First-principles data

Ba2O6TiZr (Fm-3m), neutral Ti vacancy, 40 atoms/cell
functional: mBJ
remark: doubtful: the moment doesn't fit the electron count, so bands are partly filled on this k-mesh
calculated widest gap near the Fermi level: 0.925 eV
calculated gap between filled and empty levels: 0.000 eV
experimental value: undoped Ba2O6TiZr (alloy, Pm-3m): band gap = 3.3 eV (diffuse reflectance)

PdCd2Al (Pm)
functional: MACE-MPA-0 (machine-learned potential)
formation energy: -0.3 eV/atom

Pt3S2Se4 (P-3m1), substitutional Bi on the Pt site (next to 6 Se), substitution level 1/12
functional: GGA-PBE
remark: doubtful: it includes the strain energy of another functional's geometry
substitution energy: 1.1 eV

CoFe, slab model of the (11-20) surface, ca. 9 Å thick, outermost iron exchanged for molybdenum
functional: LDA
remark: doubtful
work function: 4.4 eV

N4Si3, slab model of the (0001) surface, ca. 7 Å thick, outermost nitrogen exchanged for arsenic
functional: GGA-PBE
ionization energy: 5.3 eV

MoP (P3m1), S substituting for P, under -0.8% of biaxial strain in the (0001) plane, 1 in 18
functional: GGA-PBE
density of states within about 0.4 eV of the Fermi level: 0.382 states/eV per atom

Co6FePt (P4/mmm), neutral Pt vacancy, relative to the pure elements, supercell of 32 atoms
functional: GGA-PBEsol
formation energy: 2.4 eV

NTa, slab model of the (10-10) surface, slab thickness of about 7 Å
functional: r2SCAN+SOC
density of states within about 0.2 eV of the Fermi level: 0.362 states/eV per atom